{"formula": "Cs2AgBiBr6", "sg": "Fm-3m", "xc": "MS2", "lattice constant a [Å]": 11.311, "measured": "a = 11.271 Å"}
{"formula": "tetragonal BaTiO3", "sg": "P4mm", "xc": "B3LYP", "lattice constant a [Å]": 3.960, "lattice constant c [Å]": 4.343, "measured": "a = 3.996, c = 4.029 Å (powder XRD)"}
{"formula": "rhombohedral vanadium(III) chloride (VCl₃)", "sg": "R-3", "xc": "rev-vdW-DF2", "lattice constant a [Å]": 5.945, "lattice constant c [Å]": 17.268, "measured": "a = 6.045 Å (FeCl3 type, X-ray powder diffraction)"}
{"formula": "claudetite I (arsenic trioxide)", "xc": "PBE", "lattice constant a [Å]": 4.670, "lattice constant b [Å]": 14.366, "lattice constant c [Å]": 7.124, "cell angle β [degrees]": 127.03, "measured": "a = 4.546, b = 13.001 Å (X-ray diffraction, on the paper's own axes)"}